Calculated properties

According to revPBE, CuNd2BaO5 [No. 127] has an a-axis lattice constant of 6.813 Å and a lattice constant c of 5.920 Å. When it is measured, a = 6.695, c = 5.819 Å (diffraction).

According to AM05, C15 HfCo2 [Fd-3m] has an a-axis lattice constant of 6.761 Å. In the lab, it shows a = 6.896 Å (C15, 298 K).

At the r²SCANh level, Heusler FeCo2Si shows an a-axis lattice constant of 5.595 Å. Experiment gives it a = 5.64 Å (Heusler).

According to rev-vdW-DF2, hexagonal titanium diboride has an a-axis lattice constant of 3.025 Å and a lattice constant c of 3.215 Å. In the lab, TiB2 (P6/mmm) shows a = 3.028 Å (hexagonal).

At the revPBE+D3 level, chalcopyrite AgAlSe2 [I-42d] shows an a-axis lattice constant of 5.965 Å and a lattice constant c of 10.722 Å. Experimentally, AgAlSe2 (I-42d) has a = 5.96, c = 10.76 Å (chalcopyrite, 298 K).

According to HSEsol, α-titanium [No. 194] has an a-axis lattice constant of 2.901 Å and a lattice constant c of 4.588 Å. Experimentally, Ti (P63/mmc) has a = 2.95, c = 4.681 Å (α (hcp), XRD).

According to AM05, TaMn2 [P63/mmc] has an a-axis lattice constant of 4.741 Å and a lattice constant c of 7.783 Å. In the lab, it shows a = 4.852, c = 7.911 Å (MgZn2 type (C14)).

At the PBE+D3 level, fcc iridium shows an a-axis lattice constant of 3.840 Å. In experiments on Ir (Fm-3m), a = 3.839 Å (293 K).

According to r²SCANh, Heusler SnMnNi2 [No. 225] has an a-axis lattice constant of 6.025 Å. Experiment gives SnMnNi2 (Fm-3m) a = 6.046 Å (X-ray diffraction at room temperature).

According to RPBE, chalcopyrite silver aluminum ditelluride has an a-axis lattice constant of 6.513 Å and a lattice constant c of 12.330 Å. Experimentally, it has a = 6.309, c = 11.85 Å (chalcopyrite, 298 K).

At the revTPSS level, 211 MAX phase chromium aluminium carbide shows an a-axis lattice constant of 2.824 Å and a lattice constant c of 12.673 Å. Measurements on it find a = 2.86, c = 12.8 Å.

According to rev-vdW-DF2, Hg7InS6Cl5 [P-1] has an a-axis lattice constant of 7.485 Å, a b lattice parameter of 10.505 Å, a lattice constant c of 13.850 Å, an interaxial angle alpha of 109.15 °, a unit cell parameter beta of 105.40 ° and a lattice angle γ of 93.27 °.

According to rev-vdW-DF2, ZrCuCsS3 [No. 63] has an a-axis lattice constant of 3.768 Å, a b lattice parameter of 15.291 Å and a lattice constant c of 9.807 Å. Measurements on it find a = 3.781 Å (single crystal, 293 K, single-crystal X-ray diffraction, on the paper's own axes).

According to rVV10, Bi7O5F11 [No. 5] has an a-axis lattice constant of 13.587 Å, a b lattice parameter of 5.595 Å, a lattice constant c of 9.303 Å and a unit cell parameter beta of 95.98 °. In the lab, it shows a = 13.524, b = 5.529, c = 9.189 Å (293 K, powder X-ray diffraction, on the paper's own axes).

At the SCAN level, C40 NbSi2 [P6222] shows an a-axis lattice constant of 4.794 Å and a lattice constant c of 6.562 Å. Experiment gives NbSi2 (P6222) a = 4.8, c = 6.59 Å (C40).

At the HSEsol level, HfB2O5 [P21/c] shows an a-axis lattice constant of 4.355 Å, a b lattice parameter of 6.855 Å, a lattice constant c of 8.909 Å and a unit cell parameter beta of 90.70 °. In experiments on it, a = 4.385, b = 6.906, c = 8.976 Å (X-ray diffraction, on the paper's own axes).

At the PBEsol level, lorándite TlAsS2 shows an a-axis lattice constant of 6.053 Å, a b lattice parameter of 11.254 Å, a lattice constant c of 12.136 Å and a unit cell parameter beta of 104.67 °.

According to HSE06, iridarsenite (iridium diarsenide) has an a-axis lattice constant of 6.051 Å, a b lattice parameter of 6.075 Å, a lattice constant c of 6.155 Å and a unit cell parameter beta of 113.04 °. Experiment gives it a = 6.055, b = 6.072, c = 6.159 Å (powder, on the paper's own axes).

According to r2SCAN, antimony telluride iodide [No. 12] has an a-axis lattice constant of 14.335 Å, a lattice constant c of 9.618 Å and a unit cell parameter beta of 129.98 °. In experiments on SbTeI (C2/m), a = 13.698, b = 4.229, c = 9.191 Å (monoclinic, single crystal, single-crystal XRD, on the paper's own axes).

According to vdW-DF3-opt2, calcium titanosilicate [No. 15] has an a-axis lattice constant of 6.564 Å, a b lattice parameter of 8.716 Å, a lattice constant c of 7.037 Å and a unit cell parameter beta of 113.72 °.

According to RPBE, BaSi2O5 [Pnma] has an a-axis lattice constant of 13.849 Å, a b lattice parameter of 7.883 Å and a lattice constant c of 4.784 Å. When it is measured, a = 13.538, b = 7.696, c = 4.636 Å (powder XRD, on the paper's own axes).

At the vdW-DF3-opt2 level, wurtzite cuprous hydride shows an a-axis lattice constant of 2.844 Å and a lattice constant c of 4.568 Å. In the lab, it shows a = 2.9, c = 4.62 Å (wurtzite (B4)).

At the LDA level, CsSbS2 [No. 14] shows an a-axis lattice constant of 7.253 Å, a b lattice parameter of 9.588 Å, a lattice constant c of 7.036 Å and a unit cell parameter beta of 102.59 °. Experimentally, it has a = 7.715, c = 7.059 Å (structure determination, on the paper's own axes).

According to optB86b-vdW, AlB2-type yttrium disilicide has an a-axis lattice constant of 4.091 Å and a lattice constant c of 3.929 Å. As measured, it has a = 3.83, c = 4.14 Å (diffraction).

According to HSEsol, CdHgSBr [No. 65] has an a-axis lattice constant of 9.587 Å, a b lattice parameter of 16.524 Å and a lattice constant c of 5.407 Å.

According to vdW-DF-cx, manganese thiophosphate [No. 12] has an a-axis lattice constant of 5.976 Å, a b lattice parameter of 10.364 Å, a lattice constant c of 6.695 Å and a unit cell parameter beta of 107.07 °. Experimentally, MnPS3 (C2/m) has a = 6.077, b = 10.55, c = 6.805 Å (monoclinic layered, powder XRD, on the paper's own axes).

At the MS2 level, MoAg2I4O14 [No. 15] shows an a-axis lattice constant of 12.502 Å, a b lattice parameter of 5.681 Å, a lattice constant c of 17.461 Å and a unit cell parameter beta of 99.39 °.

According to vdW-DF3-opt2, monoclinic gallium monotelluride has an a-axis lattice constant of 17.317 Å, a b lattice parameter of 4.127 Å, a lattice constant c of 10.464 Å and a unit cell parameter beta of 103.27 °. In experiments on GaTe (C2/m), a = 17.404, b = 4.077, c = 10.456 Å (on the paper's own axes).

According to vdW-DF-cx, lithium metaaluminate [No. 92] has an a-axis lattice constant of 5.189 Å and a lattice constant c of 6.306 Å. Measurements on it find a = 5.169, c = 6.267 Å (γ).

At the HSEsol level, lead chloride phosphate [No. 176] shows an a-axis lattice constant of 9.962 Å and a lattice constant c of 7.250 Å. When it is measured, a = 9.99, c = 7.34 Å (apatite).

At the rev-vdW-DF2 level, zinc(II) bromide [No. 142] shows an a-axis lattice constant of 11.253 Å and a lattice constant c of 22.008 Å. When it is measured, a = 11.389, c = 21.773 Å (diffraction).

According to PBE, aluminum triiodide [No. 14] has an a-axis lattice constant of 10.356 Å, a b lattice parameter of 6.943 Å, a lattice constant c of 12.889 Å and a unit cell parameter beta of 108.50 °.